DFT results

| Formula | Space group | Case | Theory | Remark | Result | experimental value |
|---|---|---|---|---|---|---|
| monoclinic SnNb₂O₆ (tin niobate) | C2/c, monoclinic | - | r2SCAN with independent particles and HSE06's gap | - | polarization anisotropy of the absorption onset 0.22 eV; ion-clamped dielectric constant within the independent-particle approximation (IPA) 6.00; theoretical maximum solar cell efficiency for a film 500 nm thick 9.6 %; absorption coefficient at 589 nm 0.00 per μm | - |
| monoclinic BaLaScZrO₆ | P2₁/m, monoclinic | - | DFT-LDA | without LO-TO splitting | maximum zone-center phonon frequency (no LO-TO splitting) 755 cm^-1 | - |
| monoclinic CuGe₂P₃ | Cc, monoclinic | - | DFT (r2SCAN) | - | net magnetization 0.00 μB/atom | - |
| tetragonal Hf₃Bi | I4̄, tetragonal | - | r2SCAN+rVV10 | - | ρ 13.51 g/cm^3; decomposition energy (negative if stable) 4 meV/atom; cohesive energy Ec 5.86 eV/atom; electronic density of states at the Fermi level N(EF) 0.59 per eV per atom | - |
| monoclinic ordered Na₁.₅Li₁.₅As | P2₁/m, monoclinic | temperature: 300 | Boltzmann equation in PET-MAD, on a structure that the potential relaxed and DFT didn't | - | average κL at 300 K (MLIP, BTE) 1.34 W m-1 K-1; largest principal value of the lattice thermal conductivity tensor at 300 K (machine learning interatomic potential, phonon BTE) 1.73 W m-1 K-1; lattice thermal conductivity along the least conductive direction at 300 K (BTE, machine-learned potential) 1.00 W m-1 K-1; MLIP-based Boltzmann-transport lattice thermal conductivity anisotropy (highest/lowest direction) at 300 K 1.72; Tr(κL)/3 of the isotope-pure crystal at 300 K from the phonon Boltzmann equation with an ML interatomic potential 1.34 W m-1 K-1; average phonon linewidth as a percentage of frequency at 300 K from a BTE calculation with a machine learning potential (MLP) 4.40 % | - |
| monoclinic Ba₂Sn | C2/m, monoclinic | - | hybrid DFT (HSE06) | - | ρ 5.12 g/cm^3; decomposition energy (negative if stable) 46 meV/atom | - |
| monoclinic InSb₂Se₄Cl | C2/m, monoclinic | - | r2SCAN+rVV10 | - | calculated energy gap 1.23 eV | - |
| rhombohedral KNaNb₂O₆ (KNN) | R3, rhombohedral | - | DFT (r2SCAN) | - | high-frequency dielectric constant ε∞ (r2SCAN) 4.83 | KNaNb2O6 (alloy, Amm2): electronic permittivity = 4.8 (99% dense, 295 K, oscillator fit to infrared reflectivity and THz spectra) |
| tetragonal Cs₂CdTiO₄ | I4̄, tetragonal | - | r2SCAN, static, by perturbation theory | - | maximum static SHG coefficient for parallel polarizations 6.12 pm/V; static Kurtz–Perry effective NLO coefficient dKP 4.48 pm/V | - |
| hexagonal Rb₈AuIn₁₁ | P6₃/m, hexagonal | - | DFT (r2SCAN) | - | ΔEf -0.28 eV/atom | - |
| orthorhombic BeP₂ (beryllium diphosphide) | Pna2₁, orthorhombic | - | DFT (r2SCAN) | - | ρ 2.39 g/cm^3; decomposition energy (negative if stable) 24 meV/atom; cohesive energy Ec 3.90 eV/atom | BeP2 (phase not stated): density = 2.49 g/cm³ |
| YAg2Zn2V3O12 | I41/acd | (001) surface | DFT (r2SCAN) | - | surface energy σ 1.04 J/m2 | - |